beta-ZnP$_2$O$_6$ by PBEsol => calculated minimum direct band gap 4.838 eV
AlN (#216) by PBEsol => calculated minimum direct band gap 4.036 eV; vs experimental value: AlN (F-43m): smallest direct gap = 5.93 eV (film, spectroscopic ellipsometry)
LiInHf$_2$O$_6$ (#146), -2% uniaxial strain along [0001] by PBEsol => calculated minimum direct band gap 4.160 eV
Cs$_2$O (#166), +3% uniaxial strain along [1-100] by LDA => calculated minimum direct band gap 0.853 eV; vs experimental value: unstrained Cs2O (R-3m): smallest direct gap = 2.2 eV (powder, 4.2 K, optical absorption)